Calculated properties

DFT-r2SCAN gives WTaO4 (Cmmm) a lattice constant a of 7.025 Å, a lattice constant b of 7.062 Å and a lattice constant c of 2.768 Å.
GFN1-xTB (tight binding) predicts that tin (Sn) (I41/amd) has a volume of 34 Å³ per atom. Measurements on Sn (I4/mmm) find a volume of 29.51 Å³/atom (diffraction).
DFT-PBEsol predicts that neutral antisite B on the Li sublattice in LiBSTe (Pmm2) (32-atom host supercell) has a density of states within about 0.4 eV of the Fermi level of 0.218 states/eV per atom.
DFT-PBEsol predicts that a two-dimensional (2D) nanosheet of boron nitride (BN) (P-6m2) (layer count 4) (remark: doubtful) has an electron affinity of 1.7 eV. In experiments on BN (cubic, F-43m), the electron affinity is -0.3 eV.
revPBE predicts that neutral antisite S on the Se sublattice in a sheet of TiSSe (36-atom host supercell) (remark: doubtful) has a work function of 5.3 eV.
DFT-PBE gives the (10-11) face of Cu3Ni2 (R-3m) (6.5 Å thick) a work function of 4.6 eV.
rSCAN predicts that Sn3Ge2SiN8 (Pm) (remark: doubtful: it includes the strain energy of another functional's geometry) has a formation energy of -0.1 eV per atom.
DFT-PBE gives PtAuSn8 (C222) (remark: doubtful) a density of states within about 0.4 eV of the Fermi level of 0.415 states/eV per atom.
PW91 predicts that the (001) surface of Ruddlesden-Popper Ba2SnO4 (I4/mmm) (6.6 Å film) (remark: doubtful: it includes the strain energy of another functional's geometry) has a surface energy of 0.4 J/m².
DFT-PBEsol gives the (010) face of AlIn2ScN4 (Cm) (3.4 Å thick) an ionization potential of 4.8 eV.
RPBE predicts that TiAgTlCsF6 (F-43m) has a net magnetic moment of 0.1 μB per atom.
DFT-PBE gives a neutral Nb vacancy in NbTaTi2C4 (P2/m) (relative to the pure elements, supercell of 32 atoms) a formation energy of 5.9 eV.
GW (G₀W₀@PBE) gives K2SbNbO6 (Fm-3m) a calculated band gap of 3.5 eV.
DFT-r2SCAN predicts that Cd substituting for Bi in Bi2YO4Cl (P4/mmm) (x_Cd = 25%) (remark: doubtful) has a mean distance from the doped site to its 4 nearest neighbours of 2.209 Å.
DFT-PBEsol predicts that Na2CdSi (F-43m) (remark: doubtful) has a density of states within about 0.2 eV of the Fermi level of 0.076 states/eV per atom.
DFT-r2SCAN gives the (100) face of ordered Sc0.8Al0.2N (C2/m) (13.5 Å thick) a work function of 3.2 eV.
DFT-r2SCAN predicts that Cs2BrCl (Fm-3m) has a volume of 38 Å³ per atom.
bond-order (force field) gives ZnCd3Te4 (P-43m) an energy of mixing from ZnTe and CdTe in the F-43m structure of 10.14 meV/atom.
vdW-DF2 gives the (100) face of IrTiO4 (I-4m2) (3.9 Å thick) a surface energy of 0.7 J/m².
DFT-PBEsol predicts that the (110) surface of Heusler MnNi2Sb (Fm-3m) (4.2 Å film) has a density of states within about 0.2 eV of the Fermi level of 0.752 states/eV per atom, a spin polarisation near the Fermi level of -19.62 % and a largest spin moment on one atom of 3.683 μB.
DFT (LDA) gives the (110) face of rock-salt lead telluride (Fm-3m) (18.2 Å thick) an ionization potential of 4.9 eV. Experiment gives PbTe (Fm-3m) an ionisation energy of 4.9 eV (photoemission threshold).
PET-OMat-S (machine-learned potential) gives a neutral Cs vacancy in cesium hexafluorosilicate (Cs2SiF6) (Fm-3m) (relative to the pure elements, supercell of 36 atoms) a formation energy of 4.9 eV.
PET-OMat-S (machine-learned potential) gives In4Al2Ga6As3Sb9 (Cm) a longitudinal speed of sound in a polycrystal of 3.911 km/s, a transverse speed of sound in a polycrystal of 2.215 km/s and an elastic Debye temperature of 235.0 K.
DFT-PBEsol predicts that the (110) face of Co2BeSi (Fm-3m) (3.8 Å thick) has a mean distance to the nearest neighbour of 2.243 Å, a distance between the film's outermost nuclei of 1.978 Å and a shortest distance between two atoms of 2.223 Å.
PBEsol+U predicts that a two-dimensional (2D) nanosheet of Bi2MnTe4 has an electron affinity of 4.1 eV.
DFT (LDA) gives the (010) face of Al6Co (Immm) (9.4 Å thick) a work function of 4.3 eV.
rev-vdW-DF2 gives a sheet of PbSnO2 (P4mm) (2 layers) a mean distance to the nearest neighbour of 2.278 Å, a height between the outermost atoms of 7.481 Å and a mean spacing of the layers of 5.091 Å.
PET-OMat-S (machine-learned potential) predicts that Ga substituting for Ge in ordered CoGe0.25Si0.75 (R3) (site fraction 1/4) has a substitution energy of -0.3 eV.
PET-OMat-S (machine-learned potential) predicts that Sn3TiS4Se4 (R3m) has a shear modulus (Hill average) of 22.20 GPa, a Young's modulus (Hill average) of 55.33 GPa, an elastic constant C11 of 69.90 GPa, an elastic constant C12 of 22.65 GPa, an elastic constant C13 of 17.42 GPa and an elastic constant C33 of 72.61 GPa.
DFT (LDA) gives the (101) face of Cu2Ca3O4Cl2 (I4/mmm) (3.8 Å thick) a density of states within about 0.2 eV of the Fermi level of 0.309 states/eV per atom.
PET-OMAD-S (machine-learned potential) gives Ga2Tl2SeTeS2 (Pma2) (remark: doubtful: the cell and its end members may not have kept one structure) an energy of mixing from Tl2Ga2SeTe3 and Tl2Ga2SeS3 in the Pma2 structure of 15.62 meV/atom.
PBE+D3 predicts that the (110) face of tin disulfide (SnS2) (I-42d) (10.8 Å thick) (remark: doubtful: it includes the strain energy of another functional's geometry) has a surface energy of 0.7 J/m².